PW91 gives AuCs (space group Pm-3m) a calculated lowest direct bandgap of 1.430 eV.
r2SCAN meta-GGA predicts that GeSi7C8 (space group P3m1) (+2% uniaxial strain along [0001]) (remark: doubtful: the result may have an error that comes from the set-up or the analysis) has a conduction-band effective mass of 0.36 mₑ.
rVV10 gives HfTiN (space group Cmmm) (-1.5% biaxial strain in the (001) plane) a DOS within ~0.2 eV of E_F of 0.452 states/eV per atom.
SevenNet-l3i5 (machine-learned potential) predicts that tetragonal Sr₅Zn₄Al (space group P4/mmm) has a mean atomic volume of 30.4 Å3/atom.
vdW-DF-C09 predicts that monoclinic AlBSb₂ (space group C2/m) has a DOS within ~0.4 eV of E_F of 0.175 states/eV per atom.
Experimentally, GaAs (F-43m) has a volume of 22.59 Å³/atom (diffraction). RPBE predicts that zinc-blende GaAs (space group F4̄3m) has a mean atomic volume of 25.1 Å3/atom.
EAM (force field) predicts that tetragonal FeNi₂ (space group I4/mmm) ((001)-plane biaxial strain: +2.4%) has a mean atomic volume of 10.7 Å3/atom.
PBE+U predicts that monoclinic Mn₂SWO₇ (space group P2₁) has an a of 5.517 Å, a lattice constant b of 8.594 Å, a unit-cell edge length c of 7.214 Å and a lattice parameter β (conventional cell) of 97.00 °.
r2SCAN meta-GGA predicts that ZrMoN2 (space group R-3m) (remark: doubtful: it includes the strain energy of another functional's geometry) has a formation energy from the elements of -1.11 eV atom⁻¹.
MS2 predicts that rhombohedral Au₆CdZrSe₆ (space group R3) (remark: doubtful: it includes the strain energy of another functional's geometry) has a formation energy from the elements of -0.24 eV atom⁻¹.
TPSS predicts that monoclinic W₂MoGe₂Si₄ (space group Cm) (remark: doubtful: it includes the strain energy of another functional's geometry) has a formation energy from the elements of -0.33 eV atom⁻¹.
rigid-ion Morse (force field) predicts that monoclinic ordered Sn₀.₂₅Si₀.₇₅O₂ (space group C2/m) (uniaxial strain ε = +1% along [010]) has a strain energy per atom of 0.970 meV atom⁻¹ and a σ (uniaxial, tension positive) of 3.327 GPa.
DFT (PBE) predicts that trigonal ordered Ge₀.₄Si₀.₆C (space group P3m1) ((0001)-plane biaxial strain: -1.5%) has a strain energy per atom of 8.919 meV atom⁻¹ and a direction-averaged in-plane stress σ_ip (positive for tension) of -8.614 GPa.
DFT (PBEsol) predicts that orthorhombic La₂NCl₃ (space group Ibam) (+1% equibiaxial strain in (001), other strain components zero) has a ⟨d_NN⟩ of 2.628 Å, a shortest Cl–neighbor distance in the first coordination shell of 2.877 Å and a maximum first-shell Cl–neighbour separation r_max of 3.799 Å.
DFT (PBE) predicts that trigonal Sn₃SeTe₂ (space group P3̄m1) (at a pressure of 1 GPa) has an a of 4.419 Å, a unit-cell edge length c of 10.80 Å, a mass per unit volume of 6.277 g/cm3 and a ⟨d_NN⟩ of 3.100 Å.
HSE06@PBE gives monoclinic ordered MgGe₀.₅Si₀.₅N₂ (space group Pc) (uniaxial strain ε = +1.5% along [001]) a calculated band gap E_g of 4.50 eV.